compound, space group, system, method, remark, V/N [Å³/atom], experimental value
YTiO, P4/nmm, -, r2SCAN, -, 15.4, -
Sr₂LaFeO₆, Fm3̄m, -, MACE-MPA-0 (machine-learned potential), not the ground state, 14.5, -
TiNiSi₄, P4/mmm, "biaxial ε_∥ = -0.8%, (100) plane", SCAN+rVV10, -, 14.3, -
NbRh₃Ge₂, P4/mmm, -, SevenNet-0 (machine-learned potential), -, 15.0, -
Mn₂NiPt₉, P3̄m1, "biaxial ε_∥ = +2.4%, (0001) plane", r2SCAN, -, 15.2, -
SrCaZn2Sn2, P3m1, -, HSE06, doubtful: it relaxed to a cell whose proportions differ from the given one's by over 8%, 26.9, -
Au₃Sn, Pmmn, -, r2SCAN, -, 19.1, -
InAl3Sb4, Pmm2, +0.8% uniaxial strain along [100], vdW-DF2, -, 34.0, -
Ge3Si6C, Cm, -3% uniaxial strain along [001], MACE-MPA-0 (machine-learned potential), -, 18.6, -
Li₃NbO₄, I4/mmm, at p = 4.5 GPa, r²SCAN+SOC, -, 8.6, "Li3NbO4 (C2/m) at ambient pressure: volume 9.48 Å³/atom (300 K, diffraction)"
LiSnP, P6₃mc, -, PET-OMat-S (machine-learned potential), -, 20.6, -
B2PSb, R3m, at 4 GPa, OFR2, -, 14.4, -
Pb₄S₇O, P1, -, PBEsol, -, 24.2, -
RuSi₄P₄, P1, -, PBEsol, -, 16.6, -
Mo₅RhAl₂, P4̄m2, -, r2SCAN, -, 15.0, -
Cu₂O, Pn3̄m, at p = 8 GPa, PET-OMAD-S (machine-learned potential), -, 11.9, Cu2O (Pn-3m) at ambient pressure: volume 12.96 Å³/atom (diffraction)
ScNi₄Ga, Cmmm, -, r²SCAN+SOC, -, 13.0, -
TaNiSi, F4̄3m, at p = 5 GPa, HSE06, -, 14.5, -
Cd₂Hg₄Se₃S₃, P1, -, LDA, -, 26.2, -
NiAuBi₂, P3̄m1, -, PET-OMat-S (machine-learned potential), -, 23.1, -
TiMoNi, Fmmm, -, PBEsol, -, 13.9, -
Mo₆IrAl, P4/mmm, -, LDA, -, 14.7, -
orthorhombic ZrMo₂O₈, -, uniaxial strain ∥ [010]: -1%, r2SCAN, -, 18.1, unstrained ZrMo2O8 (Pmn21): volume 17.87 Å³/atom (diffraction)
MgIn₂ZrN₄, I4̄2m, -, r²SCAN+D3(BJ)-ATM, -, 14.8, -